As measured, Mg3La (Fm-3m) has a volume of 26.29 Å³/atom (diffraction). At the MS-B86bl level, Mg3La [Fm-3m] shows a V/N of 26.7 Å³/atom.

At the r2SCAN+D3(BJ) level, LaAu₅ [#191] shows a V/N of 20.8 Å³/atom.

According to WC, NaAlSe2S [Cm] has a V/N of 23.2 Å³/atom.

According to PBEsol, Ta4Nb4Ni3Pd [I4mm] has a V/N of 15.5 Å³/atom.

Experiment gives NbSe2Cl2 (P-1) a volume of 23.68 Å³/atom (diffraction). According to HSE06+D3, NbSe2Cl2 [C2/m] has a V/N of 23.6 Å³/atom.

According to PBEsol+D3(BJ), NaCdP [#194] (remark: doubtful: it relaxed to a cell whose proportions differ from the given one's by over 8%) has a V/N of 20.1 Å³/atom.

At the PBEsol level, CaMn₂P₂ [#164] (uniaxially strained by -1.5% along [0001]) shows a V/N of 15.9 Å³/atom.

In the lab, Ca2Ta2O7 (Fd-3m) at ambient pressure shows a volume of 12.67 Å³/atom (diffraction). According to GAM, cubic pyrochlore Ca₂Ta₂O₇ (pressure: 7.5 GPa) has a V/N of 12.7 Å³/atom.

In experiments on ScGa2 (Imma), the volume is 18.06 Å³/atom (diffraction). According to r2SCAN, ScGa₂ [#63] has a V/N of 18.3 Å³/atom.

At the HSE12s level, Zr₂ZnN [#12] shows a V/N of 16.2 Å³/atom.

According to r2SCAN+SOC, BaCaBeSb₂ [#36] (pressure: 0.5 GPa) has a V/N of 29.8 Å³/atom.

At the PBEsol level, Ag₂CdSnSe₄ [#121] shows a V/N of 27.2 Å³/atom.